Calculated properties

r²SCANh run on kyawthuite (BiSbO4) [C2/c] (remark: without LO-TO splitting) finished: maximum zone-center phonon frequency (no LO-TO splitting) = 800 1/cm; vs observed: highest zone-centre phonon = 783 cm⁻¹ (powder, Raman)
r²SCAN+rVV10 run on orthorhombic CdLaCsTe3 [Cmcm, No. 63] finished: κL along a at 300 K (BTE, r2SCAN) = 1.35 W/(m·K), lattice thermal cond. κ_latt ∥ b (T = 300 K, r2SCAN, Boltzmann eq.) = 0.38 W/(m·K), κph ∥ c (300 K, BTE, r2SCAN) = 0.84 W/(m·K), phonon mean free path at 50% cumulative lattice thermal conductivity at 300 K (BTE, r2SCAN) = 13.4 nm, mean κ_lat at 300 K with no phonon–isotope scattering (r2SCAN phonon BTE) = 0.86 W/(m·K), four-phonon scattering fraction for heat-carrying modes at 300 K from the Boltzmann transport equation with r2SCAN = 13.7 %
r²SCAN's bands fitted to HSE06's (with spin-orbit coupling) run on tetragonal La2SrTe4 [I-42d, No. 122] finished: E_CBM − E_VBM of the bands used (HSE06+SOC) = 1.60 eV
phonons alone in r²SCAN, at 300 K run on tetragonal Ga2MgY2 [P4/mbm, No. 127] finished: r2SCAN electron mean free path at 300 K, including any spin-orbit correction = 4.7 nm, intrinsic (phonon-limited) resistivity ρ at 300 K = 46.62 μΩ cm